hybrid DFT (HSE06) predicts that rhombohedral Ba₂STe (R3m, #160) has a computed min. direct gap of 3.219 eV.
GW (G₀W₀@HSE06) gives trigonal MgZn₂As₂ (P3̄m1, #164) a computed min. direct gap of 1.720 eV.
hybrid DFT (HSE06) predicts that orthorhombic K₂TaNbO₆ (Imm2, #44) ((010) plane strained biaxially by -2%) (remark: doubtful: the cell's symmetry or starting geometry may have kept it from a lower structure) has a computed min. direct gap of 3.175 eV.
MS0 predicts that rhombohedral AgZnSH (R3̄m, #166) (keeping the NaZnSH lattice) has a computed min. direct gap of 2.318 eV.
MN12-SX gives tetragonal VNO₅ (P4/nmm, #129) a computed min. direct gap of 3.574 eV.
r²SCAN+D3(BJ) gives orthorhombic silicon(IV) sulfide (uniaxial [100] strain of -0.5%) a computed min. direct gap of 3.517 eV.
When unstrained GeBi4Te7 (P-3m1) is measured, the band gap is 0.22 eV (0 K, intrinsic conductivity against temperature). evGW0@PBEsol predicts that GeBi4Te7 (P-3m1) (-2.4% uniaxial strain along [11-20]) has a computed min. direct gap of 0.780 eV.
hybrid DFT (HSE06) gives Be2CuAlTe4 (I-42m) a computed min. direct gap of 2.477 eV and a harmonic average of the effective mass of holes over crystal directions of 0.302 m_e.
DFT (PBEsol) predicts that trigonal SrAg₂Te₂ (P3̄m1, #164) has a computed min. direct gap of 0.818 eV.
BEEF-vdW predicts that monoclinic K₂GeBr₄ (C2/m, #12) ((001) plane strained biaxially by -1%) has a computed min. direct gap of 2.701 eV.
CAM-B3LYP gives hexagonal KCaP (P6̄2m, #189) a computed min. direct gap of 3.907 eV.
When unstrained WS2 (3R, R3m) is measured, the smallest direct gap is 2.06 eV (77 K, A exciton transition energy, exciton binding not added). HSE06+D3 predicts that rhombohedral tungsten(IV) sulfide (uniaxial [11̄00] strain of -0.8%) has a computed min. direct gap of 2.485 eV, an elastic strain energy of 0.750 meV atom⁻¹ and a stress along the uniaxial loading direction (positive for tension) of -2.072 GPa.
hybrid DFT (HSE06) gives rhombohedral ScNaSe₂ (R3m, #160) a computed min. direct gap of 2.938 eV.
Experiment gives unstrained La4Ti3O12 (R-3) a band gap of 3.95 eV (powder, diffuse reflectance onset). PBEsol+U predicts that rhombohedral La₄Ti₃O₁₂ (R3̄, #148) ((0001) plane strained biaxially by +0.75%) has a computed min. direct gap of 3.208 eV.
r²SCANh predicts that rhombohedral Lu₃InS₆ (R3, #146) (keeping the Y₃InS₆ lattice) has a computed min. direct gap of 3.035 eV.
hybrid DFT (HSE06) gives monoclinic Li₄HCl₂Br (P2/m, #10) a computed min. direct gap of 5.096 eV.
WC predicts that cubic Tl₂NaIrF₆ (Fm3̄m, #225) has a computed min. direct gap of 1.448 eV.
When unstrained ZnV2O6 (C2/m) is measured, the smallest direct gap is 2.6 eV (powder, diffuse reflectance). LDA+U gives orthorhombic zinc metavanadate (Amm2, #38) ((001) plane strained biaxially by +1%) a computed min. direct gap of 2.125 eV.
PBE0-1/3 predicts that trigonal Ba₂SeH₂ (P3̄m1, #164) (keeping the Sr₂SeH₂ lattice) has a computed min. direct gap of 4.042 eV.
hybrid DFT (HSE06) predicts that cristobalite-like boron orthophosphate has a computed min. direct gap of 9.698 eV.
DFT (r2SCAN) predicts that MgAg2TiS4 (I-42m) has a computed min. direct gap of 1.669 eV.
As measured, unstrained GeO2 (rutile, P42/mnm) has a band gap of 4.68 eV (10 K, optical absorption). hybrid DFT (HSE06) predicts that β-cristobalite-type germanium(IV) oxide (I4̄2d, #122) ((001) plane strained biaxially by +2%) has a computed min. direct gap of 5.956 eV.
HISS+SOC predicts that monoclinic Be₂Si₂P₃Sb (C2, #5) has a computed min. direct gap of 1.675 eV and a harmonic average of the effective mass of holes over crystal directions of 0.276 m_e.
rVV10 gives tetragonal LiH₂N (P4̄2₁m, #113) a computed min. direct gap of 3.355 eV.